DFT results

At the DFT-PBEsol level, ScCo₂TaO₆ in No. 146 shows a polycrystalline Poisson's ratio ν (Hill average) of 0.343, a polycrystalline P-wave velocity of 6.240 km/s, a transverse wave speed cT in a polycrystalline solid of 3.048 km/s and a ΘD (elastic) of 468.6 K.
According to SevenNet-l3i5 (machine-learned potential), TiRh₄Zn₂Ge in No. 107 has a compression modulus of 192 GPa.
At the PET-OMAD-S (machine-learned potential) level, Sc3Zn4Si2 in P-62m shows a compression modulus of 97 GPa.
According to PET-OMAD-S (machine-learned potential), ReSTe in F-43m has a volume of 21.1 Å^3/atom. As measured, it has a volume of 21.11 Å³/atom (296 K, diffraction).
According to MACE-MPA-0+D3(BJ) (machine-learned potential), C₄H₁₂F₄O₂Se₂Sn₂ in No. 2 has a lowest optical phonon frequency at Γ (imaginary shown as negative) of 42.73 cm^-1.
According to DFT-PBEsol, AgH₂OCl in No. 51 (ε_biax = +1% in the (001) plane) has an electron effective mass of 0.36 mₑ.
At the LAK level, RhSn₂ in No. 140 (ε_biax = +2% in the (001) plane) shows a volume of 21.2 Å^3/atom. Experimentally, unstrained RhSn2 (I4/mcm) has a volume of 19.25 Å³/atom (diffraction).
According to SevenNet-0 (machine-learned potential), NbCo3Al2 in P4/mmm has a lowest optical phonon frequency at Γ (imaginary shown as negative) of 76.78 cm^-1.